When SrSnO3 (Pm-3m) (on the lattice of SrTiO3) is calculated with SCAN, the lowest zone-center optical phonon frequency (negative if imaginary) is 148.7 1/cm. When CsSb (P63/mmc) is calculated with DFT (r2SCAN), the mean atomic volume is 75.0 Å3/atom. In experiments on CsSb (P212121), the volume is 46.16 Å³/atom (diffraction). We ran DFT (r2SCAN) on an isolated sheet of Se4TaW (+0.75% biaxial strain in its plane) and found that its average DOS within approximately ±0.2 eV of the Fermi level is 0.466 states/eV per atom. When CoFe2Pd (R-3m, #166) is calculated with DFT-PBEsol, the mean atomic volume is 12.1 Å3/atom. When As2In3Sb (Imm2, #44) is calculated with PET-OMat-S (machine-learned potential), the formation energy per atom is -0.18 eV atom⁻¹. When an isolated sheet of GaInSSe (-1% biaxial strain in its plane) is calculated with DFT (r2SCAN), the average electron effective mass is 0.24 mₑ. When GaNaSeTe (P4mm, #99) is calculated with DFT-PBEsol, the average DOS within approximately ±0.2 eV of the Fermi level is 0.389 states/eV per atom and the mean carrier speed at the Fermi energy is 7.236 10⁵ m/s. When O4TiZr (F-43m, #216) is calculated with MACE-MPA-0 (machine-learned potential), the mean atomic volume is 28.1 Å3/atom. We ran DFT-PBE on Ag3I4Na (P-43m, #215) and found that its directional harmonic mean hole mass ⟨1/m_h*⟩⁻¹ is 0.541 mₑ. We ran DFT (r2SCAN) on MoCoNiSi6 (P3m1) and found that its calculated energy band gap is 0.00 eV. When Be (P63/mmc, #194) (at 16 GPa) is calculated with DFT-PBEsol, the lattice parameter a is 2.174 Å, the c-axis length is 3.445 Å, the crystallographic density D_x is 2.123 g/cm3, the mean nearest-neighbour distance is 2.131 Å, the shortest Be–neighbor distance in the first coordination shell is 2.131 Å and the maximum first-shell Be–neighbour separation r_max is 2.174 Å. In the lab, Be (hcp, P63/mmc) at ambient pressure shows a = 2.28 Å. In the lab, Be (hex, P63/mmc) at ambient pressure shows a density of 1.848 g/cm³. We ran DFT-PBE on LaIrSi3 (I4mm) and found that its lattice parameter a is 4.298 Å, its c-axis length is 9.897 Å, its crystallographic density D_x is 7.545 g/cm3 and its mean nearest-neighbour distance is 2.550 Å. As measured, it has a = 4.282, c = 9.839 Å. When In2NSb (R3m, #160) (+0.75% uniaxial strain along [11-20]) is calculated with PET-OMat-S (machine-learned potential), the mean atomic volume is 24.7 Å3/atom. We ran DFT-PBEsol on Al2CaGe2 (P-3m1, #164) and found that its average DOS within approximately ±0.2 eV of the Fermi level is 0.123 states/eV per atom, its directionally averaged bare plasma frequency is 2.066 eV, its ħω_p,ab is 2.281 eV, its Drude plasma frequency for light polarized along c is 1.548 eV, its bulk resistivity × MFP, directional mean is 62.15 10⁻¹⁶ Ω m² and its resistivity–mean free path product in the basal plane is 53.19 10⁻¹⁶ Ω m². We ran DFT (r2SCAN) on cubic Rb2SiF6 (Fm-3m) (+1% uniaxial strain along [001]) (remark: doubtful) and found that its directional harmonic mean hole mass ⟨1/m_h*⟩⁻¹ is 8.901 mₑ. We ran DFT-PBEsol on GaInLiPt (F-43m, #216) (on the lattice of LiPtAgGa) and found that its mean nearest-neighbour distance is 2.681 Å and its ⟨d_NN⟩ (In site, 8-fold coordination) is 2.681 Å.